Comparing methods with experiment: volume

### C7H6N4S3 (P21)
| source | value | notes |
|---|---|---|
| r²SCAN+rVV10 | 11.17 Å³/atom | calculated |
| experiment | 11.49 Å³/atom | 100 K, diffraction |

### C6H5ClIN (P212121)
| source | value | notes |
|---|---|---|
| r²SCAN+rVV10 | 12.93 Å³/atom | calculated |
| experiment | 13.17 Å³/atom | 90 K, diffraction |
| experiment | 13.37 Å³/atom | 125 K, diffraction |

### Ba4B2ON4 (Cmce)
| source | value | notes |
|---|---|---|
| r²SCAN | 19.2 Å³/atom | calculated |
| experiment | 19.11 Å³/atom | diffraction |

### DyAuIn (P-62m)
| source | value | notes |
|---|---|---|
| GGA-PBE | 23.14 Å³/atom | calculated |
| GGA-PBEsol | 22 Å³/atom | calculated |
| r²SCAN | 22.6 Å³/atom | calculated |
| experiment | 22.18 Å³/atom | diffraction |

### Fe3B7O13I boracite (F-43c)
| source | value | notes |
|---|---|---|
| r²SCAN+U | 9.49 Å³/atom | calculated |
| experiment | 9.52 Å³/atom | diffraction |

### K3MnO3 (P21/c)
| source | value | notes |
|---|---|---|
| r²SCAN | 17.92 Å³/atom | calculated |
| r²SCAN+U | 18.07 Å³/atom | calculated |
| experiment | 18.13 Å³/atom | diffraction |

### C8H6Br2O4 (P21/c)
| source | value | notes |
|---|---|---|
| r²SCAN+rVV10 | 11.24 Å³/atom | calculated |
| experiment | 11.89 Å³/atom | 173 K, diffraction |

### Ag2HgI4 (I-4)
| source | value | notes |
|---|---|---|
| HSEsol | 36.81 Å³/atom | calculated |
| r²SCAN | 38.17 Å³/atom | calculated |
| GGA-PBEsol | 35.87 Å³/atom | calculated |
| GFN1-xTB (tight binding) | 37.2 Å³/atom | calculated |
| GGA-PBE | 40.05 Å³/atom | calculated |
| r²SCAN+rVV10 | 36.33 Å³/atom | calculated |
| r²SCAN+D4 | 37.04 Å³/atom | calculated |
| the RPA on the volume (on PBEsol's orbitals) | 36.31 Å³/atom | calculated |
| experiment | 36.01 Å³/atom | diffraction |